DFT results

Calculations on H3O6RbSe2 [No. 19] with r2SCAN+rVV10 yield a lattice parameter a of 5.874 Å, a unit-cell edge length b of 6.111 Å and a c of 17.658 Å. In the lab, H3O6RbSe2 (P212121) shows a = 5.919, b = 6.252, c = 17.951 Å (diffraction, on the paper's own axes).

Calculations on BrCdHgS [No. 65] with r2SCAN+rVV10 yield a lattice parameter a of 9.548 Å, a unit-cell edge length b of 16.427 Å and a c of 5.466 Å.